Calculated properties

- ScInN$_{2}$ (scandium indium nitride) [#141], at 10 GPa: DFT-PBEsol lattice parameter along the a axis 4.507 Å, c-axis length 8.948 Å, theoretical density 6.863 g/cm^3, average distance from each atom to its closest neighbor 2.195 Å, shortest bond length from N to its first coordination sphere 2.176 Å, longest center-to-vertex distance in the N coordination polyhedron 2.298 Å
- TaCr$_{3}$VN$_{5}$ (tantalum chromium vanadium nitride) [#8]: SCAN density of states N(E) averaged over approximately E$_{F}$ ± 0.2 eV 0.706 states/eV per atom
- Al$_{2}$AsGaP$_{2}$ [#156], +3% biaxial strain in the (10-10) plane, other dimensions held: DFT-PBE CBM effective mass 0.09 m₀
- zincblende GeSn: revPBE (remark: doubtful) density of states N(E) averaged over approximately E$_{F}$ ± 0.2 eV 0.057 states/eV per atom
- SnO$_{2}$ (tin oxide) [#137]: DFT-PBEsol calculated min. direct gap 0.728 eV; vs experiment: SnO2 (P42/mnm): band gap 3.6 eV (n-type)
- polarite (BiPd), +1.6% biaxial strain in the (100) plane: DFT-PBE density of states N(E) averaged over approximately E$_{F}$ ± 0.4 eV 0.450 states/eV per atom
- intermetallic CaHg$_{5}$ [#216], on the lattice of CaGa5: PBE+D4 (remark: doubtful) DOS at E$_{F}$ 0.348 states/eV per atom
- AlBN$_{2}$ [#115], +2% biaxial strain in the (110) plane: r2SCAN+D3(BJ) mean atomic volume 8.2 A^3/atom
- MnFe2Ge [R-3m], -3% biaxial strain in the (0001) plane: SevenNet-0 (machine-learned potential) mean atomic volume 11.2 A^3/atom
- Ba3PtCrO6 [C2/c]: DFT (r2SCAN) magnetization M 0.00 μB/atom
- ZnS [P63mc]: DFT-PBEsol lattice parameter along the a axis 3.788 Å, c-axis length 49.51 Å, theoretical density 4.209 g/cm^3, average distance from each atom to its closest neighbor 2.320 Å, shortest bond length from Zn to its first coordination sphere 2.319 Å, longest center-to-vertex distance in the Zn coordination polyhedron 2.324 Å; vs experiment: a = 3.82, c = 50.08 Å (16-layer polytype, diffraction); ZnS (phase not stated): density 4.09 g/cm³ (Irtran 2)
- NaCs$_{3}$H$_{4}$ (sodium cesium hydride) [#47]: PBEsol+SOC CBM effective mass 0.47 m₀
- Ni$_{2}$InAs (nickel indium arsenide) [#31]: DFT (LDA) mean atomic volume 14.3 A^3/atom
- HfTiO$_{4}$ (hafnium titanium oxide) [#113], -2.4% biaxial strain in the (110) plane, other dimensions held: DFT-PBE half-trace of the in-plane stress tensor (compression negative) -15.79 GPa
- GeSc$_{4}$Te$_{7}$ [#164]: PET-OMAD-S (machine-learned potential) (remark: doubtful: it includes the strain energy of another functional's geometry) formation energy -0.99 eV atom⁻¹
- cubic BaSrHf2O6 [#225], (001) in-plane biaxial strain of -3.6%, no out-of-plane cell relaxation: DFT-PBE calculated min. direct gap 3.650 eV
- TiHf2S4Se2, sheet: hybrid DFT (HSE06) calculated energy band gap 1.15 eV
- SrCu2O3 [Cmmm]: DFT-PBEsol mean atomic volume 13.1 A^3/atom
- PbCl$_{2}$ (lead chloride) [#136]: DFT-PBEsol theoretical density 4.707 g/cm^3, average distance from each atom to its closest neighbor 2.865 Å, lattice parameter along the a axis 6.700 Å, c-axis length 4.372 Å, mean distance between the chlorine site and the 3 closest atoms 2.874 Å; vs experiment: PbCl2 (orthorhombic, Pnma): density 5.95 g/cm³
- AsBiCaMn [#139], +3% biaxial strain in the (001) plane: DFT-PBE strain along the (001) plane normal -2.092 %
- ZrCr$_{3}$N$_{4}$ (zirconium chromium nitride) [#65]: DFT-PBE (remark: not the ground state) mean atomic volume 9.8 A^3/atom
- Ni [#194]: DFT (LDA) frequency of the lowest Γ-point optical mode (negative values denote imaginary frequencies) 108.8 cm-1
- GeO$_{8}$SiSn$_{2}$ [#65], +1.5% uniaxial strain along [010], other dimensions held: SevenNet-l3i5+D3(BJ) (machine-learned potential) strain energy 3.168 meV atom⁻¹, longitudinal stress in uniaxial tension (+) or compression (−) 6.313 GPa
- WZrS$_{4}$ (tungsten zirconium sulfide), 2D form: MS2 (remark: doubtful: it includes the strain energy of another functional's geometry) formation energy -1.05 eV atom⁻¹
- O$_{6}$TeW [#4]: DFT-PBEsol (remark: doubtful) hole conductivity effective mass (directional harmonic mean) 1.365 m₀
- Ba$_{2}$HgO$_{6}$Te [#225]: DFT-PBEsol formation energy -1.81 eV atom⁻¹
- PtPd$_{2}$NiSi$_{4}$ (platinum palladium nickel silicide) [#6]: MACE-MPA-0 (machine-learned potential) (remark: without LO-TO splitting) highest phonon wavenumber at q = 0 (without LO–TO splitting) 374 cm-1
- HfS$_{2}$Se$_{2}$Sn [#156], -2.25% uniaxial strain along [11-20], other dimensions held: GW (G0W0@PBE) calculated min. direct gap 2.002 eV
- Ge$_{3}$Ru$_{4}$Si [#146]: DFT-PBE mean atomic volume 14.3 A^3/atom
- Sc$_{2}$InAl$_{2}$N$_{5}$ (scandium indium aluminum nitride) [#166], +1% uniaxial strain along [0001]: MACE-MPA-0 (machine-learned potential) strain energy 1.179 meV atom⁻¹, longitudinal stress in uniaxial tension (+) or compression (−) 3.567 GPa
- intermetallic HfZrTi$_{2}$W$_{8}$ [#156], -2.4% biaxial strain in the (0001) plane: DFT-PBE lattice parameter along the a axis 5.253 Å, c-axis length 8.809 Å, theoretical density 14.48 g/cm^3, average distance from each atom to its closest neighbor 2.762 Å, shortest bond length from Hf to its first coordination sphere 3.083 Å, longest center-to-vertex distance in the Hf coordination polyhedron 3.344 Å
- TiNbWN$_{3}$ (titanium niobium tungsten nitride) [#156]: rVV10 density of states N(E) averaged over approximately E$_{F}$ ± 0.2 eV 0.424 states/eV per atom